Calculated properties

We ran r2SCAN0 on NaAlPH (P63mc, No. 186) (external pressure of 7.5 GPa) and found that its computed smallest direct gap is 4.759 eV.

When Fe3S4 (Fd-3m) (at 5 GPa) is calculated with GGA-PBEsol (remark: doubtful), the magnetization M is 0.25 μB/atom.

We ran HSE on stishovite (SiO2) (-2% [100] uniaxial strain) and found that its computed E_g is 7.78 eV. When unstrained SiO2 (P42/mnm) is measured, the optical gap is 8.75 eV (single crystal, 290 K, optical absorption threshold).

We ran GGA-PBEsol on intermetallic NbRuZn2 (P4/mmm, No. 123) and found that its computed E_g is 0.00 eV.

When intermetallic Rh5Al (P4/mmm, No. 123) is calculated with r²SCAN, the resistivity ρ at 300 K is 14.0 micro-ohm cm.

When intermetallic ZrIn2 (Fddd, No. 70) is calculated with DFT-LDA, the density of electronic states g(E) within roughly 0.2 eV on either side of the Fermi level is 1.033 states/eV per atom.

When tin zinc selenide (SnZn4Se5) (Imm2, No. 44) (+1% isotropic strain within the (001) plane) is calculated with GGA-PBEsol (remark: doubtful), the average high-frequency dielectric constant is 8.706 and the directionally averaged long-wavelength refractive index is 2.951.

When intermetallic Sr2Cu3Sn (R-3m, No. 166) is calculated with GGA-PBEsol, the elastic stiffness constant C33 is 96.86 GPa, the elastic stiffness constant C44 is 23.95 GPa, the direction-averaged Drude plasma frequency is 4.745 eV, the basal-plane Drude plasma energy ħω_p is 4.312 eV, the c-axis Drude plasma frequency is 5.512 eV and the mean ρ_0 × λ over crystal directions is 14.16 10⁻¹⁶ Ω m².

When molybdenum nickel phosphide (MoNi2P2) (P-3m1, No. 164) is calculated with mBEEF, the E_form is -0.38 eV/atom.

When magnesium tin oxide (MgSnO3) (P21/m, No. 11) (-2.4% [010] uniaxial strain) is calculated with r²SCAN, the elastic strain energy is 5.473 meV per atom and the axial stress under uniaxial loading (tensile positive) is -5.667 GPa.

We ran MACE-MPA-0+D3(BJ) (machine-learned potential) on Sr2Sc2O5 (P4/mmm) and found that its elastic stiffness constant C11 is 169.8 GPa, its elastic stiffness constant C12 is 172.5 GPa, its elastic stiffness constant C13 is 62.41 GPa, its elastic stiffness constant C33 is 147.9 GPa and its elastic stiffness constant C44 is 45.10 GPa.

When gallium chloride (GaCl) (C2/m, No. 12) is calculated with PET-OMAD-S+D3(BJ) (machine-learned potential), the lowest ω_opt(Γ) (< 0 if imaginary) is 63.78 cm^-1.